Simulation summary

HSE predicts that monoclinic NiPd₅Ag₂ (space group P2/m) (remark: without LO-TO splitting) has a top optical phonon of 222 cm-1.
MACE-MPA-0 (machine-learned potential) predicts that tetragonal MgRh₂NiC (space group P4/mmm) ((110)-plane biaxial strain: -0.8%) (remark: without LO-TO splitting) has a top optical phonon of 452 cm-1.
sX-LDA predicts that monoclinic InAl₃N₃Sb (space group Pm) has a calculated band gap of 0.00 eV.
HSE predicts that rhombohedral In₂Al₂P₃Sb (space group R3m) ((112̄0)-plane biaxial strain: -1%) has a volume of 24.8 Å³/atom.
r²SCAN predicts that monoclinic Tl₂PdHgCl₆ (space group C2/m) has an energy of formation of -0.94 eV/atom.
GGA-PBEsol gives orthorhombic BaPdIn₂ (space group Cmcm) a density of 7.218 g/cm³, a mean distance to the nearest neighbour of 2.919 Å, a lattice constant a of 4.567 Å, a lattice constant b of 19.90 Å, a lattice constant c of 4.793 Å and a mean distance from the In site to its first shell of neighbours of 2.790 Å.
DFT-LDA gives half-Heusler yttrium platinum antimonide ([111] axis strained by -2.25%, remaining dimensions unchanged) (remark: doubtful: the gap is so narrow that the bands may be crossed or inverted) a calculated band gap of 0.14 eV. Experimentally, unstrained YPtSb (F-43m) has a band gap of 0.16 eV (high-temperature resistivity).
PET-OMAD-S (machine-learned potential) gives monoclinic ZrTaTi₂Si₄ (space group Pm) a volume of 15.3 Å³/atom.